Simulation summary

Task: estimate the RPBE result for a tantalum substitutional on titanium (TaTi) in hexagonal TiAs [P6_3/mmc, No. 194] (1 in 16) (remark: doubtful: it includes the strain energy of another functional's geometry).
Answer: substitutional energy 1.3 eV

Q: What does PBE+D3(BJ) give for monoclinic YCl3 [C2/m, No. 12]?
A: The volume per atom is 30 A^3/atom.
As measured, it has a volume of 31.05 Å³/atom (diffraction).

Q: What does rSCAN give for a sheet of trigonal ZrTe2 [P-3m1, No. 164] (2 layers)?
A: The work function φ is 5.0 eV.

Task: estimate the PBE+D3(BJ) result for orthorhombic BiSeI [Pnma, No. 62].
Answer: calculated width of the largest electronic gap close to EF 1.480 eV and calculated highest occupied to lowest unoccupied eigenvalue gap 1.480 eV
As measured, it has a band gap of 1.32 eV (SbSI type).

Task: estimate the PET-OMat-S (machine-learned potential) result for the orthorhombic SiC(1 0 0) surface [Ama2, No. 40] (5.7 Å film).
Answer: surface formation energy -0.2 J/m^2
Experimentally, SiC (hexagonal, P63mc) has a mean surface energy of 3 J/m².

Q: What does DFT (PBEsol) give for a neutral vacancy on the nickel sublattice (VNi) in tetragonal MgLa2Ni2 [P4/mbm, No. 127] (30-atom cell, from the pure elements) (remark: doubtful)?
A: The formation energy is 0.6 eV.

Q: What does r2SCAN meta-GGA give for the cubic HgTe(1 1 0) surface [F-43m, No. 216] (9.2 Å film)?
A: The IP is 5.1 eV.
Measurements on HgTe (F-43m) find an ionisation energy of 5.5 eV (photoelectric threshold).

Task: estimate the DFT (PBE) result for a neutral vacancy on the titanium sublattice (VTi) in rock-salt TiN [Fm-3m, No. 225] (32-atom cell).
Answer: DOS near EF (about ±0.4 eV) 0.419 states/eV per atom

Q: What does DFT (PBEsol) give for the Heusler VCo2Al(1 1 0) surface (8.0 Å film)?
A: The surface formation energy is 2.4 J/m^2.

Task: estimate the r²SCAN+SOC result for a gallium substitutional on silicon (GaSi) in rhombohedral WSiC2 [R3m, No. 160] (1 in 7) (remark: doubtful: it includes the strain energy of another functional's geometry).
Answer: substitutional energy 0.8 eV

Q: What does DFT (PBEsol) give for the rhombohedral PbSnSeTe(11-20) surface [R3m, No. 160] (6.6 Å film)?
A: The CBM depth below vacuum is 4.1 eV.

Task: estimate the PBE+rVV10L result for MgGeO3 ilmenite.
Answer: calculated minimum direct band gap 4.048 eV
As measured, MgGeO3 (Pbca) has an optical gap of 5.68 eV (polycrystal, 295 K, diffuse reflectance).

Q: What does DFT (PBEsol) give for KBiF6 [P42/mcm]?
A: The formation energy from the elements is -2.2 eV atom⁻¹.

Task: estimate the rSCAN result for the monoclinic NbW2Si6(1 1 0) surface [C2/m, No. 12] (8.6 Å film).
Answer: calculated energy band gap 0.0 eV

Task: estimate the MACE-MPA-0 (machine-learned potential) result for TaSiC2 [P63mc].
Answer: volume per atom 12 A^3/atom

Task: estimate the PBE+D3(BJ) result for a sheet of trigonal PtSSe [P-3m1, No. 164] (4 layers).
Answer: mean nearest-neighbor separation 2.445 Å, out-of-plane distance between the outermost atoms 16.90 Å and average interlayer spacing 4.772 Å

Q: What does HSE06 hybrid DFT give for a neutral vacancy on the antimony sublattice (VSb) in rhombohedral In3AlP3Sb [R3m, No. 160] (32-atom cell)?
A: The calculated highest occupied to lowest unoccupied eigenvalue gap is 0.000 eV.

Task: estimate the r2SCAN meta-GGA result for the (0001) surface of WMo3 [R-3m] (4.6 Å film).
Answer: calculated energy band gap 0.0 eV

Q: What does DFT (PBE) give for the (010) surface of TiAl2 [Cmmm] (6.1 Å film)?
A: The surface formation energy is 1.6 J/m^2.

Task: estimate the DFT (PBE) result for a neutral vacancy on the zirconium sublattice (VZr) (6-fold site) in rhombohedral Zr3Ge3N8 [R-3m, No. 166] (28-atom cell, from the pure elements) (remark: doubtful: it includes the strain energy of another functional's geometry).
Answer: formation energy 10.1 eV

Task: estimate the PBE+D3 result for the (110) surface of stishovite (SiO2) [P42/mnm] (6.0 Å film) (remark: doubtful: it includes the strain energy of another functional's geometry).
Answer: surface formation energy 1.3 J/m^2
Experiment gives SiO2 (amorphous, fused silica) a mean surface energy of 0.3 J/m² (approximate, solid-vapour).

Q: What does DFT-LDA give for a neutral vacancy on the molybdenum sublattice (VMo) in hexagonal WMoSe4 [P-6m2, No. 187] (24-atom cell)?
A: The calculated width of the largest electronic gap close to EF is 0.209 eV and the calculated highest occupied to lowest unoccupied eigenvalue gap is 0.000 eV.
When Mo0.5W0.5Se2 (monolayer, P63/mmc) is measured, the optical gap is 1.65 eV (monolayer, 12 K, photoluminescence).

Q: What does r2SCAN meta-GGA give for a neutral silicon interstitial (Si_i) in tetragonal PbSi4C5 [I-4, No. 82] (30-atom cell, from the pure elements) (remark: doubtful: it includes the strain energy of another functional's geometry)?
A: The formation energy is 8.3 eV.

Q: What does DFT (PBE) give for a (0001) film of Cu3Sn (about 9 Å thick)?
A: The DOS near EF (about ±0.2 eV) is 0.283 states/eV per atom.

Task: estimate the DFT (PBE) result for the (110) surface of β-brass (CuZn) [Pm-3m] (6.2 Å film) (remark: doubtful).
Answer: DOS near EF (about ±0.2 eV) 0.372 states/eV per atom

Q: What does DFT (PBEsol) give for a (001) film of NiSi (about 11 Å thick, with Co for the outermost Ni)?
A: The mean nearest-neighbor separation is 2.247 Å, the out-of-plane distance between the outermost atoms is 9.380 Å and the minimum distance d_min from a substitution site to any atom in the rest of the slab is 2.213 Å.

Task: estimate the PBE+rVV10L result for a tellurium substitutional on phosphorus (TeP) in orthorhombic Nb2AsP [Imm2, No. 44] (1 in 9) (remark: doubtful: the average over energy may be far from the value at the Fermi level itself, and can even change the other way).
Answer: DOS near EF (about ±0.4 eV) 0.293 states/eV per atom

Task: estimate the r²SCAN+rVV10 result for the (10-10) surface of hcp Tc [P63/mmc] (9.4 Å film).
Answer: DOS near EF (about ±0.2 eV) 0.990 states/eV per atom

Task: estimate the PBE+D3 result for the (11-20) facet of greenockite (CdS) (10.5 Å film) (remark: doubtful: it includes the strain energy of another functional's geometry).
Answer: surface formation energy 0.5 J/m^2

Task: estimate the r2SCAN meta-GGA result for trigonal CdZn5S3O3 [P3m1, No. 156].
Answer: calculated energy band gap 0.3 eV

Q: What does r2SCAN meta-GGA give for the orthorhombic HfZr3N4(1 0 0) surface [Imm2, No. 44] (6.3 Å film)?
A: The surface formation energy is 2.5 J/m^2.

Task: estimate the DFT (PBEsol) result for a neutral lanthanum antisite on the gallium site (LaGa) (next to 6 La and 3 Mg) in trigonal MgLaGa [P31m, No. 157] (27-atom cell, from the pure elements).
Answer: formation energy 2.9 eV